| compound | symmetry | system | method | remark | calculated band gap E_g [eV] | experiment |
|---|---|---|---|---|---|---|
| rhombohedral Pd3RuGeSi3 | R3 | on the lattice of RuCo3GeSi3 | DFT (r2SCAN) | - | 0.00 | - |
| Ag2BrI | P4/mmm | - | DFT (r2SCAN) | - | 1.03 | - |
| monoclinic C10H18 | P21/c | - | DD-r2SCANH | - | 9.56 | - |
| orthorhombic SnCl3Br | Pmn21 | at 1 GPa | HSE06+D3 | - | 4.24 | - |
| trigonal Pd2Co5Pt3 | P3m1 | - | DFT (PBEsol) | - | 0.00 | - |
| tetragonal Ga2MnSe4 | I-4 | +1% uniaxial strain along [001], other dimensions held | DFT (r2SCAN) | - | 1.67 | unstrained Ga2MnSe4 (defective chalcopyrite, I-4): band gap = 2.67 eV (single crystal, 0 K, temperature-dependent optical absorption) |
| trigonal ordered PtS1.5Se0.25Te0.25 | P3m1 | - | LAK | doubtful: so small a gap may close between the k-points | 0.02 | - |
| SiIBr2 | C2/m | on the lattice of GeIBr2 | GLLB-SC | - | 5.65 | - |
| GeP | R-3m | on the lattice of SiP | WC | - | 0.00 | unstrained GeP (C2/m): band gap = 0.9 eV |
| BaSb3 | P21/c | -2.4% biaxial strain in the (001) plane | PBEsol+D3 | - | 0.52 | - |
| monoclinic UCa2P2O10 | C2/m | - | PBEsol+U | - | 2.93 | - |
| C2H12Ga2N2 | P21/c | - | HSE06+D3(BJ) | - | 6.03 | - |